DFT results

We ran DFT-PBEsol on HfMoTi2O8 in Cmm2 and found that its magnetic moment is 0.17 μB per atom.
We ran DFT-PBEsol on Sn₃Ge₃N₈ in #146 (-2.4% equibiaxial strain in (0001)) and found that its volume is 12.5 Å³ per atom.
We ran SevenNet-0 (machine-learned potential) on CoAg₂ in #164 (remark: not the ground state) and found that its lowest optical phonon at the zone centre (negative if imaginary) is 50.74 cm⁻¹.
We ran DFT-PBE on RuFe₂Pt in #123 (+1% equibiaxial strain in (001)) and found that its density of states within about 0.4 eV of the Fermi level is 0.941 states/eV per atom and its largest spin moment on one atom is 2.658 μB.
When TiMoN₂ in #187 (ordered, space group P-6m2, 6% unlike pairs) is calculated with DFT-PBE, the formation energy is -0.96 eV per atom.
We ran DFT-PBEsol on BaSrHfTiO₆ in #216 (external pressure of 15 GPa) and found that its calculated band gap is 2.64 eV.
When CdZn3S2Se2 in Cmm2 (+1.6% biaxial strain in the (100) plane) is calculated with PBEsol+D3, the calculated band gap is 1.26 eV.
We ran DFT-PBE on Ga2Al3BP6 in P3m1 and found that its density is 2.978 g/cm³, its mean distance to the nearest neighbour is 2.279 Å, its lattice constant a is 3.777 Å, its lattice constant c is 18.82 Å and its mean distance from the P site to its first shell of neighbours is 2.325 Å.
Measurements on AuZr2 (I4/mmm) find a = 3.28, c = 11.6 Å (C11b). When AuZr2 in I4/mmm is calculated with DFT (LDA), the density is 10.47 g/cm³, the mean distance to the nearest neighbour is 2.932 Å, the lattice constant a is 3.246 Å, the lattice constant c is 11.42 Å and the mean distance from the Au site to its 8 nearest neighbours is 2.932 Å.
As measured, unstrained ScAlO3 (Pnma) has a volume of 9.30 Å³/atom (283 K, diffraction). We ran PET-OMat-S (machine-learned potential) on scandium aluminate in #155 (uniaxial [0001] strain of +2.4%) and found that its volume is 10.5 Å³ per atom.
We ran RPBE on MoTi₃Ge₄ in #146 (remark: doubtful: it includes the strain energy of another functional's geometry) and found that its formation energy is -0.35 eV per atom.
We ran PW91 on RuPtPdNi in #47 and found that its density of states within about 0.2 eV of the Fermi level is 1.635 states/eV per atom and its mean Fermi velocity is 2.857 10⁵ m/s.